compound & space group & system & theory & theoretical maximum bandgap in the neighbourhood of the Fermi energy [eV] & theoretical ε(lowest unoccupied) − ε(highest occupied) [eV] & lab value \\
\hline
Sn3GeO8 & Immm & - & PBE0 & 3.512 & 3.512 & - \\
rhombohedral ordered Ga₁.₅Al₀.₅O₃ & R3, no. 146 & substitutional N impurity at the O site (site 1 of 2), 16.7% N-doped & DFT (PBEsol) & 1.487 & 0.382 & Ga1.5Al0.5O3 (alloy, monoclinic beta, C2/m): band gap = 5.15 eV (film, XPS energy loss onset) \\
3C-silicon carbide & F4̄3m, no. 216 & substitutional In impurity at the Si site, substituted fraction x = 1/27 & HSE03 & 1.679 & 0.000 & undoped SiC (3C, F-43m): band gap = 2.39 eV \\
rutile titanium dioxide & - & substitutional N impurity at the O site, substituted fraction x = 1/16 & DFT (PBEsol) & 1.209 & 0.440 & undoped TiO2 (rutile, P42/mnm): band gap = 3.0 eV \\